Calculated properties

We ran DFT (r2SCAN) on an isolated Cu solute atom in WMo in Cmmm, No. 65 and found that its heat of solution of Cu is 1.32 eV, its heat of solution of Cu at saturation is 1.32 eV, its change of volume by one atom of Cu is -3.0 Å³ and its excess of the heat at saturation over that from the element is 0.00 eV.
We ran hybrid DFT (HSE06) on MgScInS4 in P-4m2 and found that its calculated band gap is 2.97 eV.
We ran PBE0 on trirutile Ta2VO6 and found that its calculated band gap is 2.36 eV.
When Cd0.8Zn0.2O (alloy, Fm-3m) is measured, the optical gap is 2.52 eV (film, Optical gap). We ran hybrid DFT (HSE06) on Cd4ZnO5 in I4/m, No. 87 and found that its calculated least direct gap is 2.44 eV and its calculated band gap with spin-orbit coupling is 1.09 eV.
We ran r²SCAN+rVV10 on the (010) Mg2CdTe3 surface in Cmc2_1, No. 36 and found that its surface energy is 0.40 J/m2.
We ran a learned potential, on a structure that the potential relaxed and DFT didn't on Ti5AlGe3 in P6_3/mcm, No. 193 and found that its volume by a learned potential, on a structure that it relaxed and DFT didn't is 15.61 Å³ per atom, its formation energy by a learned potential, on a structure that it relaxed and DFT didn't is -0.575 eV per atom and its energy above rivals by a learned potential, on a structure that it relaxed and DFT didn't is 78 meV per atom.
We ran the study of a defect (r²SCAN, against HSE06's band edges) on Ga on Ge's site in Li2Ag8Be5Ge4SiS20 in I-4 and found that its defect's formation energy in mid-gap, under the growth that favours it is 0.05 eV.
We ran r²SCAN+rVV10 on Tl2WO6 in P321, No. 150 and found that its formation energy is -1.48 eV/atom.
When the (001) ReAl2 surface in Immm, No. 71 is calculated with DFT (r2SCAN), the surface energy is 1.42 J/m2.
We ran hybrid DFT (HSE06) on Ba2As2O7 in Pnma, No. 62 and found that its calculated band gap is 5.67 eV.
When the (100) surface of Pt2GaAl in P21 is calculated with RPBE, the adsorption energy of O by RPBE is 0.64 eV, the adsorption energy of CO by RPBE is -0.97 eV and the adsorption energy of O less that of CO by RPBE is 1.61 eV.
We ran PBE0 on Ba3Sr3Be2O8 in R32, No. 155 and found that its calculated least direct gap is 5.28 eV, its density is 5.31 g/cm³ and its energy above competing phases is 30 meV/atom.
We ran hybrid DFT (HSE06) on ZnBe3Se4 in P-43m, No. 215 and found that its formation energy is -0.89 eV/atom.
We ran DFT (r2SCAN) on Pt14IrMoS16 in Cm, No. 8 and found that its density is 10.58 g/cm³, its energy above competing phases is 98 meV/atom and its cohesive energy is 4.83 eV/atom.
We ran DFT (r2SCAN) on the (11-22) Ho8Ga15Sb surface in P-6m2, No. 187 and found that its work function is 4.09 eV.
When the (010) MgHgSe2 surface in Pmn2_1, No. 31 is calculated with the study of adsorption in HSE06+D4 (starting from r²SCAN+rVV10's structures), the adsorption energy of O by HSE06+D4 is 1.85 eV, the adsorption energy of S by HSE06+D4 is 0.77 eV and the adsorption energy of O less that of S by HSE06+D4 is 1.08 eV.
We ran r²SCAN+rVV10 on Bi4Sb3Te in Pm, No. 6 and found that its bulk modulus is 39 GPa.
We ran DFT (r2SCAN) on the (10-11) surface of Ti2InN in P63/mmc and found that its surface energy is 1.69 J/m2.
We ran hybrid DFT (HSE06) on Cu2V2Mo7S18 in C2/m and found that its calculated band gap is 1.23 eV.
We ran hybrid DFT (HSE06) on Li2NiTeO6 in P-31c and found that its calculated band gap is 3.37 eV.
We ran DFT (r2SCAN) on the (001) surface of Ni3Pt7B in Cmcm (slab: large) and found that its adsorption energy of H2O by r2SCAN is -0.45 eV.
We ran DFT (r2SCAN) on ScHf6TaGe16 in P1, No. 1 and found that its formation energy is -0.44 eV/atom.
We ran DFT (r2SCAN) on Sc2AlSi2 in P4/mbm and found that its net magnetic moment is 0.00 μB/atom.
When KY2AsTe2 in P-3m1, No. 164 is calculated with r²SCAN+rVV10, the volume is 30.9 Å³/atom.
We ran hybrid DFT (HSE06) on Al7TiV7BO28 in P1, No. 1 and found that its formation energy is -2.77 eV/atom.
We ran DFT (r2SCAN) on PbMg2O4 in P4122 and found that its volume is 12.2 Å³/atom.
We ran DFT (r2SCAN) on the (100) surface of NbCuAu7In in Cm and found that its surface energy is 1.17 J/m2.
We ran hybrid DFT (HSE06) on YGaO3 in Pnma, No. 62 and found that its calculated least direct gap is 4.86 eV.
We ran r²SCAN+U on MgVO2 in Fd-3m, No. 227 and found that its shear modulus is 118 GPa and its Young's modulus is 289 GPa.
When an isolated Cu solute atom in K3Na in P6_3/mmc, No. 194 is calculated with DFT (r2SCAN), the excess of the heat at saturation over that from the element is 0.00 eV.
When the (10-1) CuScS2 surface in C2/m, No. 12 is calculated with DFT (r2SCAN), the ionization energy is 4.94 eV.
When PdHg2 in P4/mmm, No. 123 is calculated with DFT (r2SCAN), the bulk modulus is 78 GPa.